DFT-HSE06 run on 2H-tungsten sulfoselenide in No. 186 finished: calculated bandgap energy = 1.67 eV [experiment: WSeS (P3m1): optical gap = 1.9 eV (film, 1 layer, 0 K, photoluminescence)]
r²SCAN+rVV10 run on Al2BaON2 in No. 29 finished: calculated density = 4.59 g/cc, E_hull (compound itself excluded from the hull) = 126 meV atom⁻¹, energy of cohesion = 5.63 eV/atom
DFT-r2SCAN run on FeSi-type manganese monosilicide, H at an interstitial site finished: Eb of one added H atom = -0.51 eV, volume occupied by a single inserted H atom = 1.8 Å³, change in total magnetic moment of the cell on adding one H atom = -0.77 Bohr magnetons, net magnetic moment reduction caused by one added H atom = 0.77 Bohr magnetons
r²SCAN+rVV10 run on SnSrAs2 in No. 140, (112)-oriented surface finished: surface energy γ = 0.72 J/m²
G0W0 from r²SCAN run on VCdKO4 in No. 63 finished: lowest direct Eg^QP (G0W0 from r2SCAN) = 5.42 eV, minimum direct gap minus fundamental gap from G0W0 on top of r2SCAN = 0.15 eV
r²SCAN+rVV10 run on ZnRbSb in No. 194, (0001)-oriented surface (remark: about 2.4 eV more on a face of like energy) finished: VBM depth below vacuum (semi-local functional) = 1.15 eV, electron affinity Eea calculated with a semilocal XC functional = 0.22 eV
DFT-r2SCAN run on Ta8Zr3C7 in No. 12, (20-1)-oriented surface finished: surface energy γ = 2.35 J/m²
HSE06+D3 run on diphosphorus trioxide in No. 2 finished: cell volume per atom = 13.4 Å^3/atom [experiment: P2O3 (P21/m): volume = 16.60 Å³/atom (diffraction)]
r²SCAN+rVV10 run on ZnHg3S4 in No. 215 finished: formation energy per atom = -0.38 eV/atom
r²SCAN+rVV10 run on MgCs2SiTe4 in No. 121 finished: cell volume per atom = 37.2 Å^3/atom
DFT-r2SCAN run on Al2Ni3Si3 in No. 129, (102)-oriented surface, NSP calculation finished: vacuum work function = 4.75 eV
r²SCANh run on Zn2PbAg3O6 in No. 12 finished: max. atomic moment = 0.15 Bohr magnetons, saturation magnetic polarisation Js = 0.07 T
DFT-r2SCAN run on IrRu2Re in No. 63 finished: average formation energy E_f for a vacancy set = 2.97 eV
DFT-r2SCAN run on TaHfLaO6 in No. 19 finished: magnetic moment per atom = 0.00 μ_B/atom
DFT-HSE06 run on AlGaTbNdO6 in No. 2 finished: calculated density = 7.58 g/cc, E_hull (compound itself excluded from the hull) = 34 meV atom⁻¹
DFT-r2SCAN run on V24Sc6C25 in No. 12 finished: magnetic moment per atom = 0.00 μ_B/atom